Simulation summary

trigonal thallium aluminum tungsten oxide TlAlW2O8 [P-3m1] by rSCAN -> calculated lowest direct band-gap energy E_dir 5.167 eV
monoclinic Mo2Ni7 intermetallic [C2/m] by GGA-PBEsol (remark: doubtful: it relaxed to a cell whose proportions differ from the given one's by over 8%) -> R at 589 nm 69.42 %, optical constant n at 589 nm 3.322, optical constant k at λ = 589 nm 4.978, optical constant n at 193 nm 0.940, optical constant k at λ = 193 nm 1.941
tetragonal niobium cobalt selenide NbCoSe2 [P-4m2], +1.2% (001) biaxial strain by rVV10 -> length of lattice vector a 3.826 angstrom, c-axis length 5.976 angstrom, density 5.879 g/cc, nearest-neighbor distance averaged over all atoms 2.548 angstrom, minimum first-shell distance around Se 2.548 angstrom, distance from Se to its farthest first-shell neighbor 2.548 angstrom
orthorhombic Al3N2As [Cmc21], +2.25% equibiaxial strain in (001), other strain components zero by HSE -> nearest-neighbor distance averaged over all atoms 2.028 angstrom, minimum first-shell distance around N 1.931 angstrom, distance from N to its farthest first-shell neighbor 1.996 angstrom
triclinic C34H44 [P-1] by HSE06+D3 -> length of lattice vector a 5.340 angstrom, b 8.490 angstrom, c-axis length 14.92 angstrom, density 1.170 g/cc, nearest-neighbor distance averaged over all atoms 1.128 angstrom, minimum first-shell distance around H 1.080 angstrom; vs experimental value: a = 5.392, b = 8.66, c = 15.19 Å (single crystal, 223.2 K, single-crystal X-ray diffraction, on the paper's own axes)
triclinic C14H12N2Te4 [P-1], under 2 GPa pressure by rVV10 -> average DOS within approximately ±0.4 eV of the Fermi level 0.099 states/eV per atom
RbAgRuCl6 [P312] by GGA-PBEsol -> total magnetic moment per atom 0.22 μB per atom
orthorhombic Ta3Ru4Cu intermetallic [Pmmm], ε_[001] = -1%, uniaxial by MACE-MPA-0 (machine-learned potential) -> strain energy 1.182 meV per atom, uniaxial tensile stress (negative in compression) -2.493 GPa
rhombohedral scandium indium tin selenide Sc3In3SnSe8 [R-3m] by MACE-MPA-0 (machine-learned potential) -> lowest optical-branch frequency at the BZ center (negative for an imaginary mode) 30.28 cm-1
cubic lithium zirconium rhodium silicide LiZrRhSi [F-43m] by GGA-PBEsol -> low-frequency dielectric constant 28.1
orthorhombic Ba2VO3H [Immm] by PBEsol+DMFT -> highest long-lived on-site d-electron moment in the paramagnetic (PM) phase 1.971 Bohr magnetons, largest equal-time local magnetic moment of any d shell 2.215 Bohr magnetons
trigonal Mn3NbZn8 intermetallic [P3m1], under 15 GPa pressure by PBEsol+DMFT -> highest long-lived on-site d-electron moment in the paramagnetic (PM) phase 3.304 Bohr magnetons, largest equal-time local magnetic moment of any d shell 3.471 Bohr magnetons
rhombohedral YAgSTe [R-3m] by r2SCAN+rVV10 -> me* 0.60 m_0
triclinic Hg4Zn4SeSTe6 [P1], +3.6% equibiaxial strain in (001), other strain components zero by r²SCAN -> nearest-neighbor distance averaged over all atoms 2.644 angstrom, minimum first-shell distance around Se 2.530 angstrom, distance from Se to its farthest first-shell neighbor 2.772 angstrom
tetragonal CePtPO [P4/nmm] by SCAN+rVV10 -> average DOS within approximately ±0.2 eV of the Fermi level 1.114 states/eV per atom
orthorhombic Y2TaP3O [Immm] by GGA-PBEsol -> E_f -1.41 eV/atom